Simulation summary

| Crystal | Symmetry | Case | Functional | Remark | Result | measured |
|---|---|---|---|---|---|---|
| corundum-type Lu2S3 | - | - | r2SCAN+rVV10 | - | shear elastic modulus 34 GPa; elastic modulus 90 GPa | - |
| orthorhombic Cd3Zn2TeSe4 | Imm2 | - | r2SCAN+rVV10 | - | density ρ 5.64 g/cm3; E_hull (compound itself excluded from the hull) 29 meV atom⁻¹; crystal binding energy relative to isolated atoms 2.76 eV atom⁻¹ | - |
| orthorhombic B4As3P | Pmn21 | - | r2SCAN | - | mean atomic volume 13.1 Å³ per atom | - |
| (110)-oriented cubic PtSiS surface | P213 | - | r2SCAN+rVV10 | - | specific surface energy 1.79 J/m² | - |
| orthorhombic KNaAl2Sb8 | Pmn21 | temperature: 300 | r2SCAN+rVV10 | - | r2SCAN-BTE phonon thermal conductivity at room temperature, maximised over all directions 1.71 W/mK; average lattice thermal conductivity κL at room temperature without isotope scattering (Boltzmann transport equation, r2SCAN) 0.88 W/mK; 4ph scattering rate Γ_4ph normalised by the total rate for heat-carrying modes at room temperature (BTE with r2SCAN force constants) 19.9 %; phonon MFP at 50% of cumulative κL at room temperature from the Boltzmann transport equation with r2SCAN 10.0 nm; lattice thermal conductivity κa at room temperature from r2SCAN BTE calculations 1.71 W/mK; b-axis κl at room temperature obtained by solving the BTE with the r²SCAN functional 0.44 W/mK | - |
| (100)-oriented cubic V5Mn7Fe4 surface | P-43m | - | r2SCAN | - | specific surface energy 1.93 J/m² | - |
| rhombohedral MoS2 | - | carriers: holes | a thermal average over PBEsol's bands (fitted to HSE06's) | - | hole conductivity effective mass (HSE06 bands) 0.618 mₑ | - |
| monoclinic Fe2VSe3 | P21/m | - | r2SCAN+rVV10 | without scattering by spins | lattice thermal conductivity κa at room temperature from r2SCAN BTE calculations 2.77 W/mK; b-axis κl at room temperature obtained by solving the BTE with the r²SCAN functional 8.55 W/mK; r2SCAN BTE lattice thermal conductivity along c at room temperature 4.73 W/mK; average lattice thermal conductivity κL at room temperature without isotope scattering (Boltzmann transport equation, r2SCAN) 5.74 W/mK; r2SCAN-BTE phonon thermal conductivity at room temperature, maximised over all directions 8.55 W/mK | - |
| monoclinic InGaS3 | Cc | spin-unpolarized | r2SCAN | - | density ρ 3.92 g/cm3; crystal binding energy relative to isolated atoms 3.62 eV atom⁻¹ | - |
| half-Heusler TiNiSn | F-43m | - | HSE06 | - | computed smallest direct gap 1.59 eV | - |
| cubic RhAsS | P213 | - | r2SCAN+rVV10 | - | B0 161 GPa | - |
| trigonal Zr7N6Cl2 | P-3m1 | spin-orbit: if heavy | phonons alone in r2SCAN, at 300 K | - | resistivity due to phonon scattering at room temperature, calculated with the r2SCAN functional and any correction for spin-orbit interaction 81.73 uOhm cm; electron MFP at room temperature (r²SCAN, incl. SOC correction if any) 2.0 nm | - |
| hexagonal Cr2GaB | P63/mmc | - | PBEsol | - | density ρ 6.90 g/cm3; E_hull (compound itself excluded from the hull) 241 meV atom⁻¹; total DOS at the Fermi energy 0.97 per eV per atom | - |
| rhombohedral ScRu4Si3 | R-3m | spin-orbit: if heavy | r2SCAN | - | lowest principal value of ρe-ph at room temperature from r2SCAN with any correction for spin-orbit interaction 10.08 uOhm cm; ratio of worst-direction to best-direction resistivity in r2SCAN, after any SOC correction 1.10; phonon-limited resistivity at 77 K from the Ziman formula (r2SCAN, including any spin-orbit correction) 1.41 uOhm cm; relative increase in electron-phonon resistivity with temperature at room temperature in r²SCAN (spin-orbit correction included, if any) 0.382 % per K; Drude relaxation time at room temperature (r2SCAN, with any spin-orbit correction) 26.8 fs; plasma frequency (r2SCAN, with any SOC correction) 4.19 eV | - |
| orthorhombic HfRhBi | Pnma | - | r2SCAN, with independent particles | - | film k at 365 nm 2.59; film n at 365 nm 2.91 | - |
| orthorhombic FeSbO4 | Cmmm | - | r2SCAN+U | - | mean atomic volume 11.1 Å³ per atom | - |
| hexagonal Ni3Ga2Al | P6/mmm | - | r2SCAN | - | enthalpy of formation -0.43 eV atom⁻¹ | - |
| monoclinic NiV2O6 | C2/c | - | r2SCAN+U | - | mean atomic volume 13.1 Å³ per atom | NiV2O6 (P-1): volume = 10.88 Å³/atom (diffraction) |
| MoRe2B6 | P63/mmc | - | r2SCAN | - | enthalpy of formation -0.44 eV atom⁻¹ | - |
| rhombohedral Pt3Pb2S2 | R-3m | - | r2SCAN | - | mean atomic volume 21.9 Å³ per atom | - |
| K2TaSbO6 | Fm-3m | - | HSE06 | - | net spin moment 0.00 μB/atom | - |
| Nb13Ge3 | Fm-3 | (110) surface | r2SCAN | - | specific surface energy 2.32 J/m² | - |
| hexagonal KZnP | P63/mmc | temperature: 300 | r2SCAN+rVV10 | - | r2SCAN BTE lattice thermal conductivity along c at room temperature 3.01 W/mK | - |
| orthorhombic OsOBr2 | Immm | - | r2SCAN+rVV10 | - | B0 56 GPa | - |